First-principles data

Task: estimate the PET-OMat-S (machine-learned potential) result for B1 gallium nitride (+3% biaxial strain in the (110) plane) (remark: without LO-TO splitting).
Answer: maximum zone-center phonon frequency (no LO-TO splitting) 182 1/cm
As measured, unstrained GaN (F-43m) has a highest zone-centre phonon of 552 cm⁻¹.

Task: estimate the DFT-PBEsol result for Ag$_{2}$O (silver oxide) [Fm$\bar{3}$m] (remark: without LO-TO splitting).
Answer: maximum zone-center phonon frequency (no LO-TO splitting) 109 1/cm
Measurements on Ag2O (Pn-3m) find a highest zone-centre phonon of 540 cm⁻¹ (powder, 300 K, far-infrared absorption).

Task: estimate the DFT-HSE06 result for NbNi$_{4}$ [I4/m] (remark: without LO-TO splitting).
Answer: maximum zone-center phonon frequency (no LO-TO splitting) 240 1/cm

Task: estimate the rVV10 result for HSbS$_{2}$ [C2/m] (+0.8% biaxial strain in the (010) plane) (remark: without LO-TO splitting).
Answer: maximum zone-center phonon frequency (no LO-TO splitting) 2496 1/cm

Task: estimate the PET-OMat-S (machine-learned potential) result for MgLa$_{2}$Ga$_{3}$ [P4/mmm] (remark: without LO-TO splitting).
Answer: maximum zone-center phonon frequency (no LO-TO splitting) 203 1/cm

Q: What does DFT-PBEsol give for MgCN2 [R-3m] (at 12 GPa) (remark: without LO-TO splitting)?
A: The maximum zone-center phonon frequency (no LO-TO splitting) is 2232 1/cm.

Q: What does DFT-PBEsol give for CsRbCdMg$_{2}$O$_{4}$ [Cm] (remark: without LO-TO splitting)?
A: The maximum zone-center phonon frequency (no LO-TO splitting) is 550 1/cm.

Task: estimate the DFT-r2SCAN result for LiAgPb$_{2}$I$_{6}$ [R3] (at 6 GPa) (remark: without LO-TO splitting).
Answer: maximum zone-center phonon frequency (no LO-TO splitting) 292 1/cm

Q: What does DFT-HSE06 give for NbWHfC$_{3}$ [P3m1] (remark: without LO-TO splitting)?
A: The maximum zone-center phonon frequency (no LO-TO splitting) is 764 1/cm.

Task: estimate the DFT (LDA) result for NiAs-type niobium monosulfide [P6$_{3}$/mmc] (-2% uniaxial strain along [1-100]) (remark: without LO-TO splitting).
Answer: maximum zone-center phonon frequency (no LO-TO splitting) 410 1/cm

Task: estimate the DFT-PBEsol result for LiPbAs [P4/nmm] (remark: without LO-TO splitting).
Answer: maximum zone-center phonon frequency (no LO-TO splitting) 322 1/cm

Q: What does r²SCAN+D3(BJ)-ATM give for ordered Sr$_{2}$BO$_{3}$Br$_{0.5}$Cl$_{0.5}$ [P3m1] (remark: without LO-TO splitting)?
A: The maximum zone-center phonon frequency (no LO-TO splitting) is 1259 1/cm.

Task: estimate the PET-OMat-S (machine-learned potential) result for Ta$_{2}$MoPd [Fm$\bar{3}$m] (remark: without LO-TO splitting).
Answer: maximum zone-center phonon frequency (no LO-TO splitting) 201 1/cm

Task: estimate the PET-OMAD-S (machine-learned potential) result for V$_{3}$MoSi$_{2}$ [Cmmm] (on the lattice of Ti3MoSi2) (remark: without LO-TO splitting).
Answer: maximum zone-center phonon frequency (no LO-TO splitting) 323 1/cm

Task: estimate the DFT-PBEsol result for ordered In$_{0.4}$Al$_{0.6}$As [I$\bar{4}$m2] (at 1 GPa) (remark: without LO-TO splitting).
Answer: maximum zone-center phonon frequency (no LO-TO splitting) 370 1/cm

Q: What does DFT-r2SCAN give for SnNb2O6 [C2/c] (-3.6% uniaxial strain along [100]) (remark: without LO-TO splitting)?
A: The maximum zone-center phonon frequency (no LO-TO splitting) is 893 1/cm.

Task: estimate the DFT-PBEsol result for SiO2 [Cc] (remark: without LO-TO splitting).
Answer: maximum zone-center phonon frequency (no LO-TO splitting) 1231 1/cm
As measured, SiO2 (P42/mnm) has a highest zone-centre phonon of 966.2 cm⁻¹ (Raman).

Task: estimate the DFT-PBEsol result for BaHfP$_{2}$O$_{8}$ [C2/m] (+0.75% uniaxial strain along [001]) (remark: without LO-TO splitting).
Answer: maximum zone-center phonon frequency (no LO-TO splitting) 1171 1/cm

Q: What does DFT-HSE06 give for TiZn$_{5}$Sb [P4/mmm] (remark: without LO-TO splitting)?
A: The maximum zone-center phonon frequency (no LO-TO splitting) is 254 1/cm.

Task: estimate the PET-OMAD-S (machine-learned potential) result for LaGa$_{6}$AlN$_{8}$ [P$\bar{4}$2m] (remark: without LO-TO splitting).
Answer: maximum zone-center phonon frequency (no LO-TO splitting) 710 1/cm

Q: What does DFT-PBEsol give for Mg$_{4}$Zn$_{2}$S$_{3}$Se$_{3}$ [P3m1] (on the lattice of Cd4Zn2S3Se3) (remark: without LO-TO splitting)?
A: The maximum zone-center phonon frequency (no LO-TO splitting) is 356 1/cm.

Q: What does PET-MAD-S 1.6 (machine-learned potential) give for Ga5P4Sb [R3m] (at 6 GPa) (remark: without LO-TO splitting)?
A: The maximum zone-center phonon frequency (no LO-TO splitting) is 416 1/cm.

Q: What does DFT-r2SCAN give for Ta$_{3}$W$_{5}$ [Im$\bar{3}$m] (remark: without LO-TO splitting)?
A: The maximum zone-center phonon frequency (no LO-TO splitting) is 209 1/cm.

Q: What does PET-MAD-S 1.6 (machine-learned potential) give for ordered InP$_{0.75}$As$_{0.25}$ [P3m1] (+0.8% uniaxial strain along [0001]) (remark: without LO-TO splitting)?
A: The maximum zone-center phonon frequency (no LO-TO splitting) is 326 1/cm.

Q: What does DFT-PBEsol give for ordered Ti$_{0.5}$Zr$_{0.5}$O$_{2}$ [Pmc2$_{1}$] (remark: without LO-TO splitting)?
A: The maximum zone-center phonon frequency (no LO-TO splitting) is 968 1/cm.
Experimentally, Ti0.5Zr0.5O2 (zirconium titanate, Zr/Ti disordered, Pbcn) has a highest zone-centre phonon of 790 cm⁻¹ (powder, Raman spectroscopy).

Q: What does DFT-PBEsol give for Ru$_{2}$Ga$_{3}$ [I4/mmm] (remark: without LO-TO splitting)?
A: The maximum zone-center phonon frequency (no LO-TO splitting) is 238 1/cm.

Q: What does rVV10 give for CaTlSCl [R3m] (remark: without LO-TO splitting)?
A: The maximum zone-center phonon frequency (no LO-TO splitting) is 251 1/cm.

Q: What does DFT-r2SCAN give for ordered Zn$_{0.25}$Cd$_{0.75}$Te [Amm2] (remark: without LO-TO splitting)?
A: The maximum zone-center phonon frequency (no LO-TO splitting) is 160 1/cm.

Task: estimate the PET-OMat-S (machine-learned potential) result for Cs$_{2}$TiBr$_{4}$Cl$_{2}$ [I4/mmm] (remark: without LO-TO splitting).
Answer: maximum zone-center phonon frequency (no LO-TO splitting) 324 1/cm

Task: estimate the DFT-r2SCAN result for cotunnite HfO2 [Pnma] (-3% uniaxial strain along [010]) (remark: without LO-TO splitting).
Answer: maximum zone-center phonon frequency (no LO-TO splitting) 715 1/cm
Experimentally, unstrained HfO2 (P21/c) has a highest zone-centre phonon of 773 cm⁻¹ (Raman scattering).

Q: What does DFT-PBEsol give for Ba$_{2}$CdB$_{2}$O$_{6}$ [C2/m] (+3% uniaxial strain along [010]) (remark: without LO-TO splitting)?
A: The maximum zone-center phonon frequency (no LO-TO splitting) is 1213 1/cm.

Q: What does MACE-MPA-0 (machine-learned potential) give for In2S3 [R-3c] (-3% biaxial strain in the (11-20) plane, other dimensions held) (remark: without LO-TO splitting)?
A: The maximum zone-center phonon frequency (no LO-TO splitting) is 354 1/cm.
Experiment gives unstrained In2S3 (tetragonal defect spinel, I41/amd) a highest zone-centre phonon of 367 cm⁻¹ (Raman scattering).